DFT results

| Crystal | Symmetry | Case | experiment | Theory | Remark | Result |
|---|---|---|---|---|---|---|
| Ba2SbI | P3m1, trigonal | neutral I vacancy defect, 36 atoms/cell | - | HSE06 hybrid DFT | - | computed largest Eg near the Fermi energy 1.200 eV; computed energy separation between the highest filled and lowest empty states 0.520 eV; total magnetization of the cell 1 Bohr magnetons; max. atomic spin moment ms 0.020 Bohr magnetons |
| In2GaPAs2 | P-4m2, tetragonal | neutral Ga on the In site (next to 2 As and 2 P), supercell size: 24 atoms, reference: pure elements | - | SevenNet-l3i5 (machine-learned potential) | - | ΔEf -0.2 eV |
| muriate of potash | - | (001) surface plane, 6.2 Å slab | surface energy 0.11 J/m² (single crystal, (001) face, 298 K, in air, cleavage) | PBE+D3(BJ) | doubtful: it includes the strain energy of another functional's geometry | E_surf 0.2 J m-2 |
| nickel monoboride | Pnma, orthorhombic | - | NiB (orthorhombic, Cmcm): formation enthalpy -46.4 kJ/mol (298 K) | PET-OMat-S (machine-learned potential) | - | heat of formation -0.2 eV per atom |
| stannic sulfide | I41/amd, tetragonal | - | SnS2 (P-3m1): band gap 2.34 eV (indirect absorption edge at 5-300 K) | DFT (PBE) | - | computed largest Eg near the Fermi energy 1.197 eV; computed energy separation between the highest filled and lowest empty states 1.197 eV |
| Al3BN4 | P-42m, tetragonal | Si replacing Al (site 2 of 2), +2.4% (001) epitaxial strain, dopant fraction 1/12 | - | DFT (PBEsol) | - | computed largest Eg near the Fermi energy 2.328 eV; computed energy separation between the highest filled and lowest empty states 0.000 eV |
| LaY5Al2O12 | Cm, monoclinic | - | - | RPBE | doubtful | hole conductivity effective mass (directional harmonic mean) 2.012 m_0 |
| ordered MoSeS0.5Te0.5 | - | 2D sheet | - | RPBE | - | ionization energy 5.1 eV |
| Mn2ZnAl | P4/mmm | (110) surface, 7.7 Å film | - | DFT-LDA | - | density of states within about 0.2 eV of the Fermi energy 0.865 states/eV per atom; spin polarization near the Fermi level -36.45 %; max. atomic spin moment ms 3.395 Bohr magnetons |
| nickel | - | (111) surface plane, 6.1 Å slab | - | DFT-LDA | - | net spin moment 0.7 μB per atom |
| Hf2TiVO8 | Cm, monoclinic | - | - | DFT (PBE) | - | average bond length from Ti to its 5 closest atoms 1.981 angstrom; average bond length from Hf to its 5 closest atoms 2.050 angstrom |
| W3Ag2 | Fmmm | - | - | DFT (PBEsol) | - | heat of formation 0.3 eV per atom |
| CoCuFe4O8 | F-43m | - | Cu0.5Co0.5Fe2O4 (alloy, spinel, Fd-3m): saturation moment per atom 0.34207 μB (powder, 298 K, room-temperature value, SQUID magnetometry) | DFT (PBEsol) | - | net spin moment 0.6 μB per atom |
| SiSn | F-43m | (110) surface, 10.7 Å film, hydrogen-capped | - | HSE06@PBE | - | ionization energy 4.9 eV |
| LiBiO3 | R-3c | (11-20) surface, 8.1 Å film | - | SevenNet-0+D3(BJ) (machine-learned potential) | - | E_surf 1.3 J m-2 |
| indium monoantimonide | - | (110) surface slab, ca. 11 Å thick | - | DFT (PBE) | - | ionization energy 4.4 eV |
| TaNbO5 | Pmn21, orthorhombic | - | - | DFT (PBEsol) | - | volume per atom 14 Å³ per atom |
| Al2CO | P-6m2 | (11-20) surface, 5.2 Å film | - | optB88-vdW | - | ionization energy 5.0 eV |
| ordered GaP0.5As0.25Sb0.25 | R3m, rhombohedral | (11-20) surface plane, 10.2 Å slab | - | DFT (PBE) | - | ionization energy 4.8 eV |
| VPt2Se6 | C2/m, monoclinic | 2D sheet, layer number N = 1 | - | PBE+D3(BJ) | - | unit cell dimension a 3.600 angstrom; unit-cell parameter b 18.61 angstrom |
| ordered In0.5Ga0.5N | R3m, rhombohedral | neutral O in an interstitial position, 28 atoms/cell | - | r2SCAN meta-GGA | - | maximum host-atom displacement 0.594 angstrom |
| Al4GeO8 | C2/m, monoclinic | (001) surface plane, 22.7 Å slab | - | DFT (PBEsol) | - | CBM depth below vacuum 4.6 eV |
| LaY2AlO6 | R3, rhombohedral | - | - | MACE-MPA-0+D3(BJ) (machine-learned potential) | - | Voigt–Reuss–Hill shear modulus 53.81 GPa; Young's modulus (Voigt–Reuss–Hill average) 143.5 GPa; elastic stiffness constant C11 252.7 GPa; elastic stiffness constant C12 134.3 GPa; elastic stiffness constant C13 96.43 GPa; elastic stiffness constant C33 173.2 GPa |
| iridium | - | (001) surface plane, 9.7 Å slab | - | DFT (PBE) | - | mean nearest-neighbour distance 2.677 angstrom; vertical distance between the film's topmost and bottommost nuclei 7.573 angstrom; minimum interatomic distance 2.662 angstrom |
| Al6As5Sb | P3m1, trigonal | Te replacing As (site 2 of 5), 1 of 20 replaced | - | DFT (PBE) | - | unit cell dimension a 4.136 angstrom; c 20.19 angstrom; average bond length at the dopant site (4 nearest neighbors) 2.729 angstrom; volume change per atom 1.280 % |
| MnZnSe2 | R3m | neutral Se vacancy (next to 3 Mn and 1 Zn), 28-atom cell | - | PW91+U | not the ground state | total magnetization of the cell 35 Bohr magnetons; max. atomic spin moment ms 4.566 Bohr magnetons |
| CsCl-type LiPb | - | (110) surface plane, 22.7 Å slab | - | PBE+SOC | doubtful | density of states within about 0.2 eV of the Fermi energy 0.396 states/eV per atom |
| 1T-platinum(IV) selenide | P-3m1, trigonal | - | - | DFT-LDA | doubtful: it includes the strain energy of another functional's geometry | heat of formation -0.4 eV per atom |
| Y3Sc2InP6 | P3m1, trigonal | - | - | r2SCAN meta-GGA | - | unit cell dimension a 3.922 angstrom; c 19.11 angstrom |
| ordered Sn0.5Si0.5O2 | P-421m, tetragonal | (100) surface plane, 6.8 Å slab | - | DFT-LDA | - | CBM depth below vacuum 6.1 eV |
| ordered In0.8Al0.2P0.4As0.6 | C2, monoclinic | (100) surface plane, 9.4 Å slab | - | SCAN | - | CBM depth below vacuum 3.5 eV |
| K4ZnPAs | R3m, rhombohedral | - | - | PW91 | doubtful | hole conductivity effective mass (directional harmonic mean) 2.277 m_0 |